Simulation summary

We ran HSE06 on intermetallic ZrNbMo (I4mm) and found that its electronic DOS in a window of about ±0.2 eV centered on the Fermi energy is 0.954 states/eV per atom and its average Fermi velocity is 3.902 10⁵ m/s.
When calcium scandium zirconium oxide (CaSc2ZrO6) (R3) is calculated with PBEsol, the formation energy from the elements is -3.5 eV/atom.
We ran PET-OMat-S (machine-learned potential) on cubic MnZrF6 (Fm-3m) (biaxial ε_∥ = -0.5%, (001) plane) and found that its strain energy E_s is 0.503 meV atom⁻¹ and its average in-plane stress (tensile positive) is -0.911 GPa.
We ran HSE06 on intermetallic MgAg2Cu (I4/mmm) (biaxial ε_∥ = -2.4%, (110) plane) and found that its computed electronic band gap is 0.0 eV.
In experiments on C1 O2 (Pa-3) at ambient pressure, the volume is 14.82 Å³/atom (150 K, diffraction). When C1 O2 (P42/mnm) (pressure: 2 GPa) is calculated with HSE06+D3, the average volume per atom is 13 A^3/atom.
When Al1 As1 Ga1 N1 (P3m1) is calculated with r2SCAN, the lattice constant a is 3.583 Å, the c-axis length is 5.948 Å, the density ρ is 4.662 g/cm^3, the average nearest-neighbor distance ⟨d_NN⟩ is 2.058 Å, the shortest Al–neighbor distance in the first coordination shell is 1.876 Å and the distance from aluminum to the furthest atom in its first coordination sphere is 1.876 Å.
We ran PBEsol on Al3 P1 Sb2 (Imm2) ((001) in-plane biaxial strain of +4.5%, no out-of-plane cell relaxation) and found that its strain energy E_s is 41.41 meV atom⁻¹ and its average in-plane stress (tensile positive) is 5.195 GPa.
When Y2ScZrP4 (P2/m) is calculated with PET-OMAD-S (machine-learned potential), the average volume per atom is 20 A^3/atom.
When Ga2 O7 Si2 (Fd-3m) is calculated with HSE06, the softest optical mode frequency at q = 0 (negative if unstable) is -125.4 cm^-1.
We ran evGW0@r²SCAN on Br1 O4 Sb2 Tl1 (P4/mmm) and found that its computed electronic band gap is 1.8 eV.
We ran PET-OMAD-S (machine-learned potential) on sodium rhodium boride (NaRh3B) (P6/mmm) and found that its softest optical mode frequency at q = 0 (negative if unstable) is 70.73 cm^-1.
When Al4 As3 P1 (P-4m2) is calculated with PBEsol, the K_0 is 76 GPa.
When intermetallic Zr2PtPdAl2 (P-6m2) is calculated with PBEsol, the formation energy from the elements is -0.9 eV/atom.
We ran MS1 on H1 Li1 Se1 (Cc) (-1.6% uniaxial deformation along [001]) and found that its average volume per atom is 18 A^3/atom.
We ran r²SCAN+D3(BJ) on K2MgH3F (Immm) (-1% biaxial strain in the (001) plane) and found that its strain energy E_s is 0.769 meV atom⁻¹ and its average in-plane stress (tensile positive) is -0.830 GPa.
When As1 In3 Sb2 (Pmm2) is calculated with PBEsol, the softest optical mode frequency at q = 0 (negative if unstable) is 32.14 cm^-1, the average κ_L at room temperature is 8.000 W/mK and the mean κ_lat of the monoisotopic crystal at room temperature is 8.019 W/mK.
When In2Al3As4Bi (R3m) is calculated with PBEsol, the formation energy from the elements is -0.2 eV/atom.
When Cd1 Ge1 N2 (I-4m2) is calculated with r2SCAN, the average volume per atom is 20 A^3/atom.
We ran rVV10 on hafnium telluride (Hf3Te2) (I4/mmm) and found that its softest optical mode frequency at q = 0 (negative if unstable) is 57.59 cm^-1.
When zirconium platinum ruthenium silicide (Zr2PtRuSi2) (Pmn21) is calculated with r2SCAN, the formation energy from the elements is -1.1 eV/atom.
Measurements on InS (Pnnm) find a volume of 23.29 Å³/atom (diffraction). When InS (P-6m2) is calculated with r²SCAN+D3(BJ), the average volume per atom is 26 A^3/atom.
We ran PBEsol on C11b HfPd2 and found that its average volume per atom is 16 A^3/atom.
We ran SCAN on gold vanadium telluride (Au3VTe4) (P-43m) (remark: doubtful: it includes the strain energy of another functional's geometry) and found that its formation energy from the elements is -0.3 eV/atom.
When CaO (P63/mmc) is calculated with rigid-ion Morse (force field), the softest optical mode frequency at q = 0 (negative if unstable) is 162.0 cm^-1.